First-principles data

compound, symmetry, system, theory, volume [Å³ per atom], experiment
CdZnSSe, R3m, +1% biaxial strain in the (0001) plane, PBEsol+U, 23.4, -
ordered Hf0.25Zr0.75O2, Pmm2, +1% uniaxial strain along [010], PBEsol, 11.1, -
boron nitride, Fmm2, -1.2% uniaxial strain along [100], rev-vdW-DF2, 8.9, unstrained BN (F-43m): volume 5.91 Å³/atom (diffraction)
ZnB2CSi, Pmn2_1, at 4.5 GPa, LDA, 11.1, -
Nb6PtAu, Pm-3, -, r²SCAN, 17.5, -
cubic perovskite lead metastannate, -, -, PBEsol, 13.9, PbSnO3 (Fd-3m): volume 15.39 Å³/atom (diffraction)
In2AsAlN4, I-4, -, MACE-MPA-0 (machine-learned potential), 14.5, -
RuCoIrSi6, I4mm, -, PBEsol, 14.2, -
Ba2LaTaO6, Pmm2, at 2 GPa, PBEsol, 17.1, -
InAl2GaO6, R3, -, PBE+D3(BJ), 10.0, -
gallium(II) selenide, F-43m, -, LDA, 28.0, GaSe (P63/mmc): volume 24.24 Å³/atom (diffraction)
CoZnO2, P3m1, spins alternating (10-10) planes, PBEsol, 11.5, -
K2TaNbO6, P4/mmm, -, PET-OMat-S (machine-learned potential), 13.2, -
Ti2NbTa2C5, R3m, -2% uniaxial strain along [1-100], LDA, 10.3, -
BeCdNCl, P3m1, at 5 GPa, MACE-MPA-0 (machine-learned potential), 15.9, -
magnesium peroxide, P4_2/mnm, -, RPBE, 12.2, -
GeSi5, P3m1, -, PBE, 20.9, -
ordered CdS0.5Se0.5, P3m1, -, LDA+U, 25.4, -
Pb2HfZrO6, Fm-3m, -, PBEsol, 14.0, -
D019 MoCo3, P63/mmc, -, PET-OMat-S (machine-learned potential), 11.4, volume 11.69 Å³/atom (diffraction)
PbSi5C3Ge3, P3m1, -, PET-MAD-S 1.6 (machine-learned potential), 15.5, -
PtCu, P3m1, +2.25% biaxial strain in the (0001) plane, CHGNet 0.3.0 (machine-learned potential), 14.3, -
ordered Sn0.25Si0.625Ge0.125, P3m1, -1% uniaxial strain along [11-20], r²SCAN, 23.7, -
HfCd, P4/nmm, -, LAK, 22.7, -